compound, space group, case, method, remark, theoretical lowest direct bandgap [eV], lab value
Cs2CdSn3Se8, P212121, on the r2SCAN+rVV10 structure, PBEsol-1/2, -, 1.89, band gap = 2.16 eV (orthorhombic)
defect chalcopyrite HgGa2S4, I-4, on the r2SCAN structure, PBE0, -, 3.32, smallest direct gap = 2.84 eV
tetragonal CsAuI3 perovskite, -, geometry optimized at the r²SCAN+rVV10 level, QSGW, -, 1.26, band gap = 1.31 eV
BiCu3S3, #19, structure relaxed at the r²SCAN level, CAM-B3LYP, -, 4.53, "BiCu3S3 (P212121): smallest direct gap = 1.18 eV (film, 80 K, optical absorption onset)"
K2Ce(PO4)2, #141, -, PBE0, -, 4.05, K2Ce(PO4)2 (P21/c): band gap = 2.46 eV (optical absorption)
rocksalt BaTe, #225, geometry optimized at the r²SCAN+rVV10 level, LC-ωPBE, -, 7.20, -
LaOBr, #129, structure relaxed at the r²SCAN level, an optimally tuned hybrid with spin-orbit coupling, -, 6.47, "optical gap = 5.35 eV (powder, diffuse reflectance edge)"
wurtzite MgTe, -, geometry optimized at the r²SCAN+rVV10 level, "G0W0@r2SCAN, plus r2SCAN's shift by spin-orbit coupling", -, 3.88, "band gap = 3.49 eV (β, wurtzite, direct)"
NaLuS2, #166, structure relaxed at the r²SCAN level, mTASK, -, 4.90, -
rocksalt PbSe, -, -, DFT-HSE06, -, 0.77, "smallest direct gap = 0.29 eV (rocksalt, 300 K, direct)"
CsCl-type TlBr, -, -, revTPSS, -, 1.87, smallest direct gap = 3.05 eV (optical)
Os2Si3, #60, -, DFT-HSE06, -, 1.47, band gap = 2.3 eV (orthorhombic)
IrS2, #62, -, vdW-DF2, -, 0.41, optical gap = 0.9 eV (298 K)
marcasite-type RuP2, #58, -, HSE06+D3, -, 1.85, -
RbCoF3, Pm-3m, -, DFT-r2SCAN, -, 1.87, -
zincblende AlP, -, -, HSE06+D3, -, 4.45, "smallest direct gap = 3.62 eV (zincblende, 298 K)"
MoI2, #64, -, "r2SCAN+U+rVV10, corrected for spin-orbit coupling", -, 1.91, -
joegoldsteinite (MnCr2S4), -, -, r2SCAN0, -, 3.56, -
KIn(TeO3)2, #62, -, DFT-r2SCAN, -, 3.35, -
AlBr3, #14, -, DFT-HSE06, it relaxed far from the starting structure, 5.62, -
rocksalt RbF, -, -, B3LYP, -, 7.74, band gap = 10.3 eV
Tl3TaS4, I-43m, -, RPBE, -, 2.58, optical gap = 2.6 eV (optical transmittance edge)
lawrencite (FeCl2), R-3m, -, B3LYP, -, 3.42, -
antifluorite Na2S, #225, -, DFT-HSE06, -, 3.47, -